{"formula": "TiTaRu2", "sg": "P4/mmm", "xc": "DFT-r2SCAN", "V/N [Å^3/atom]": 15.0}
{"formula": "AlB2N3", "sg": "I-4m2", "xc": "PBE+D3(BJ)", "calculated minimum direct energy gap [eV]": 3.589}
{"formula": "hexagonal BP", "sg": "P-6m2", "xc": "DFT-r2SCAN", "V/N [Å^3/atom]": 10.4, "observed": "BP (F-43m): volume = 11.68 Å³/atom (diffraction)"}
{"formula": "GaSb", "case": "-1.2% (001) biaxial strain", "xc": "PET-OMAD-S (machine-learned potential)", "V/N [Å^3/atom]": 28.2}